Crystal  Space group  System  Theory  Remark  Result  observed
magnesium metavanadate  C2/m  at p = 2.5 GPa  PBE  -  volume 13 Å³/atom  -
CaF2-type cobalt disilicide  -  (001) in-plane biaxial strain of +2%, no out-of-plane cell relaxation  PET-OMat-S (machine-learned potential)  without LO-TO splitting  highest zone-center phonon 314 cm-1  -
ScBi$_{2}$AlO$_{6}$  R3  -  PBE  -  electron effective mass 1.00 m_e  -
K$_{2}$GdNb$_{5}$O$_{15}$  Cmmm  -  PBE+U  -  formation energy -3.1 eV/atom  -
Al2O3  R3m  -0.75% biaxial strain in the (0001) plane  PBEsol  -  volume 9 Å³/atom  unstrained Al2O3 (R-3c): volume = 8.47 Å³/atom (diffraction)
La2MnAlO6  P4/mmm  -  LDA  -  density of states at the Fermi level 0.313 states/eV per atom; spin polarisation near the Fermi level -61.01 %; largest spin moment on one atom 2.259 μB  -
CdHgS$_{2}$  P$\bar{4}$m2  (001) biaxial strain, ε = -1.5%  PBE  -  volume 26 Å³/atom  -
potassium hexabromoselenate  Fm$\bar{3}$m  at p = 2 GPa  LDA  -  volume 27 Å³/atom  K2SeBr6 (Fm-3m) at ambient pressure: volume = 30.91 Å³/atom (diffraction)
WMoSe$_{2}$Te$_{2}$  P$\bar{6}$m2  -  optB88-vdW  -  volume 24 Å³/atom  -
nickel selenide  P4$_{2}$/mmc  +1.5% [001] uniaxial strain  r2SCAN  -  mean transverse strain -0.747 %  -
InGaP$_{2}$  P3m1  (0001) in-plane biaxial strain of -4.5%, no out-of-plane cell relaxation  GFN1-xTB (tight binding)  -  energy relative to the unstrained cell 55.53 meV/atom; mean in-plane stress, positive in tension -9.071 GPa  -
V$_{2}$AlO$_{5}$  Cmcm  -  r2SCAN  -  magnetic moment 0.4 μB/atom  -